| crystal | symmetry | case | method | remark | calculated Eg^dir [eV] | measured |
|---|---|---|---|---|---|---|
| Magnéli phase V4O7 | - | - | DFT-HSE06 | - | 2.16 | band gap 0.15 eV |
| Rb2AgVS4 | Fddd, orthorhombic | - | HSE06+D3 | - | 2.53 | - |
| K2S | Fm-3m | - | DFT-HSE06 | - | 3.48 | - |
| Ba2B10O17 | P-1, triclinic | on the r2SCAN structure | r²SCAN0 | - | 8.80 | - |
| orthorhombic Ru2Si3 | - | - | vdW-DF2 | - | 0.57 | band gap 1.1 eV (300 K) |
| VOCl | Pmmn, orthorhombic | on the r2SCAN+U+rVV10 structure | G₀W₀@r²SCAN | - | 2.25 | band gap 2.0 eV (orthorhombic layered oxyhalide (FeOCl type), optical absorption) |
| pyrite-type OsSe2 | - | - | B3LYP | - | 1.38 | - |
| α-CaH2 | - | - | vdW-DF-cx | - | 3.72 | - |
| Ca3Al2Si3O12 | Ia-3d | - | PBE0 | - | 7.82 | - |
| BaZnOS | Cmcm, orthorhombic | on the r2SCAN structure | r²SCANh | - | 3.69 | - |
| Ba3Ho2P4S16 | Pbcn, orthorhombic | on the r2SCAN structure | PBEsol-1/2 | 4f levels left out | 2.99 | - |
| K2AgIn3Se6 | C2/c, monoclinic | on the r2SCAN+rVV10 structure | DD-r²SCANH with spin-orbit coupling | - | 2.57 | - |
| KV2O4(IO3)3 | Ima2, orthorhombic | on the r2SCAN structure | r²SCANh | - | 2.57 | - |
| CsB3O5 | P212121, orthorhombic | on the r2SCAN structure | QSGW with the vertex | - | 10.33 | optical gap 7.42 eV (absorption edge) |
| sulvanite Cu3NbS4 | P-43m, cubic | on the r2SCAN structure | DD-RSH-CAM with spin-orbit coupling | - | 3.76 | - |
| chalcopyrite CdSiAs2 | I-42d, tetragonal | on the r2SCAN structure | G₀W₀@r²SCAN | - | 1.49 | band gap 1.6 eV |
| zinc-blende InSb | F-43m | on the r2SCAN+rVV10 structure | HISS | - | 0.65 | band gap 0.17 eV (298 K) |
| BaB6 | Pm-3m, cubic | on the r2SCAN structure | LAK | - | 0.25 | - |
| KAg2SbS3 | P-1, triclinic | - | optB86b-vdW | - | 1.59 | - |
| tetragonal CsAuCl3 perovskite | - | - | r²SCANh | - | 1.43 | - |
| Bi2Hg3S2Cl8 | C2/m | - | B3LYP | - | 3.90 | band gap 3.26 eV (optical measurement) |
| BiVO2(SeO3)2 | P21/c, monoclinic | - | rev-vdW-DF2 | - | 2.41 | - |
| orthorhombic SiSe2 | - | - | DFT-PBE | - | 2.37 | - |
| CaSnSiO5 | C2/c, monoclinic | - | DFT-r2SCAN | - | 4.32 | - |